crystal, symmetry, case, observed, theory, remark, result
rhombohedral BiAlO3, -, -, -, HSE06 hybrid DFT, -, calculated bandgap 4.14 eV
Mg2Cd3SeS4, #8, -, -, r2SCAN meta-GGA, -, wavenumber of the lowest-lying optical phonon at the Brillouin zone centre (negative if imaginary) 48.64 cm^-1; mean electronic dielectric constant ε∞ 4.813; static refractive index n(0) averaged over directions 2.194
Ti2TaMo3, P2/m, -, -, EAM (force field), -, wavenumber of the lowest-lying optical phonon at the Brillouin zone centre (negative if imaginary) 86.08 cm^-1
In4GaAs3Sb2, #160, under biaxial strain of +1.5% in the (11-20) plane, -, r2SCAN meta-GGA, -, wavenumber of the lowest-lying optical phonon at the Brillouin zone centre (negative if imaginary) 28.08 cm^-1
Pb4SeTe3, #123, under biaxial strain of +3% in the (110) plane, -, LC-ωPBE, -, calculated bandgap 4.76 eV
Ti2W2N3, #139, -, -, r2SCAN meta-GGA, -, average DOS within approximately ±0.2 eV of the Fermi level 0.333 states/eV per atom
HfV2CN2, #107, -, -, HSE12s+SOC, -, volume 9.8 Å^3/atom
CoIr3Sb4Te4, #146, under biaxial strain of +1.2% in the (0001) plane, -, SCAN+rVV10, -, volume 21.5 Å^3/atom
MgScIrPb, F-43m, -, -, DFT-LDA, -, volume 17.6 Å^3/atom
MgPd2In3, #191, -, -, MGGAC, -, average DOS within approximately ±0.2 eV of the Fermi level 0.348 states/eV per atom
W2MnS4Se2, #156, -, -, PBEsol+SOC, not the ground state, average DOS within approximately ±0.2 eV of the Fermi level 0.322 states/eV per atom; maximum site-projected spin moment 1.767 Bohr magnetons; highest atom-resolved orbital moment mL in absolute value 0.047 Bohr magnetons
LiBaAs, #194, -, -, r2SCAN meta-GGA, doubtful, conduction-band effective mass 0.27 m₀
As4Te5, #11, -, -, r²SCAN+D3(BJ), -, wavenumber of the lowest-lying optical phonon at the Brillouin zone centre (negative if imaginary) 12.78 cm^-1
Ruddlesden-Popper Ba2SnO4, -, -, volume = 16.17 Å³/atom (diffraction), HSE06 hybrid DFT, -, volume 16.3 Å^3/atom
CsK2ScP2O8, #164, -, -, r²SCAN+D3(BJ)-ATM, -, E_form -2.83 eV per atom
Zn4S3Te, #160, -3% uniaxial strain parallel to [0001], -, rSCAN, -, calculated direct band gap 0.813 eV